First-principles data

bct Si in I4/mmm; GFN1-xTB (tight binding); volume 23.1 Å³ per atom [expt.: Si (Fd-3m): volume 20.02 Å³/atom (298 K, diffraction)]
pyrite-type TiO2 in Pa-3; MACE-MPA-0 (machine-learned potential); volume 9.8 Å³ per atom [expt.: TiO2 (P42/mnm): volume 10.39 Å³/atom (diffraction)]
LaYSe2 in P4/mmm; PET-OMAD-S (machine-learned potential); volume 25.2 Å³ per atom
BaCaSr2Zr4O12 in Imm2; rigid-ion Morse (force field); volume 14.4 Å³ per atom
MgZnO2 in R3m; r²SCAN+rVV10; volume 11.7 Å³ per atom
Ag2AlF5 in P4/mmm; RPBE; volume 15.8 Å³ per atom
Ni6AuCu2Sn3 in P-3m1; MACE-MPA-0 (machine-learned potential); volume 13.9 Å³ per atom
TiCoGe in P-62m; PET-OMat-S (machine-learned potential); volume 13.8 Å³ per atom
Li7AgAuN3 in R3m; PET-MAD-S 1.6 (machine-learned potential); volume 11.6 Å³ per atom
ScIn3Ga2N6 in Cm; DFT (PBEsol); volume 13.9 Å³ per atom
CoPd2Ni in Pmmm; PET-OMat-S (machine-learned potential); volume 13.2 Å³ per atom
K4Ag2NbVS8 in F222; SevenNet-l3i5 (machine-learned potential); volume 28.2 Å³ per atom